Simulation summary

| formula | symmetry | case | theory | remark | result | measured |
|---|---|---|---|---|---|---|
| Ge5Si9 | C2 | neutral Si vacancy (site 2 of 5), simulation box of 28 atoms | WC | doubtful | cell spin magnetic moment 0.430 μB; highest spin moment of any atom 0.071 μB | - |
| SrN2 | I4/mmm | (100) surface, 13.5 Å film | DFT-PBE | - | WF 2.22 eV | - |
| Ta2O5 | Pmmn | N dopant on an O site (site 3 of 3), 10% N-doped | DFT-PBE | - | lattice parameter along the a axis 3.862 angstrom; lattice parameter b 13.28 angstrom; c-axis lattice parameter 3.906 angstrom; mean dopant–neighbour distance over the 2 closest atoms 1.949 angstrom; atomic volume change ΔΩ/Ω0 0.965 % | - |
| Hf3TiN4 | I4/mmm | neutral Ti vacancy, 32-atom cell, from the pure elements | PET-OMAD-S (machine-learned potential) | - | formation energy E_f 2.16 eV | - |
| AlInMgO4 | R3m | Hg dopant on an Al site, site fraction 1/4 | MACE-MPA-0 (machine-learned potential) | - | substitution energy E_sub 7.39 eV | - |
| ZrGeTe | P4/nmm | - | SevenNet-0 (machine-learned potential) | - | volume 22.5 Å³ per atom | volume 21.42 Å³/atom (diffraction) |
| BaNi2As2 | C2/m | (001) surface, 7.8 Å film | DFT-PBE | - | N(E) within ~0.2 eV of EF 0.548 states/eV per atom | - |
| GaInN2 | Pmn21 | - | DFT-r2SCAN | - | volume 13.3 Å³ per atom | - |
| PdPt3Si2 | C222 | - | DFT-PBE | - | N(E) within ~0.4 eV of EF 0.310 states/eV per atom | - |
| (100)-oriented GaInSTe surface | Pmn21 | 4.1 Å thick | DFT-PBEsol | - | surface energy γ 0.18 J m⁻² | - |
| Al2InAsSb2 | I-4m2 | neutral As vacancy, simulation box of 30 atoms | DFT (LDA) | - | theoretical max. energy gap near EF 0.220 eV; theoretical energy separation between the highest filled and lowest empty states 0.000 eV | - |
| TaP | P-6m2 | Mo dopant on a Ta site, -1.2% biaxial strain in the (0001) plane, 1/18 doping | PET-OMat-S (machine-learned potential) | - | substitution energy E_sub 0.68 eV | - |